First-principles data

Formula & Space group & System & Theory & Result & experiment \\
\hline
L12 UAl₃ & - & - & B3LYP & energy of formation -0.6 eV per atom & formation enthalpy = -0.281 eV/atom (L12, 298 K) \\
RbPb₂Br₅ & #140 & on the r2SCAN+rVV10 structure & an optimally tuned hybrid with spin-orbit coupling & calculated band gap 4.1 eV & optical gap = 3.51 eV (tetragonal layered, powder, optical absorption spectroscopy) \\
chalcopyrite CuInTe₂ & - & - & DFT (LDA) & volume 29 Å³ per atom & volume = 29.33 Å³/atom (diffraction) \\
potassium red bronze (KMo₃O₉) & - & - & BEEF-vdW & calculated least direct gap 0.65 eV & - \\